| Compound | Space group | Case | Method | Remark | Work function [eV] | experiment |
|---|---|---|---|---|---|---|
| S-phase Al2CuMg | - | (001) facet, 14.2 Å film | DFT-LDA | - | 4.21 | - |
| C | R-3m | sheet, 5 layers | HSEsol | doubtful | 4.42 | C (graphene monolayer, P63/mmc): work function 4.63 eV (monolayer, ultraviolet photoelectron spectroscopy) |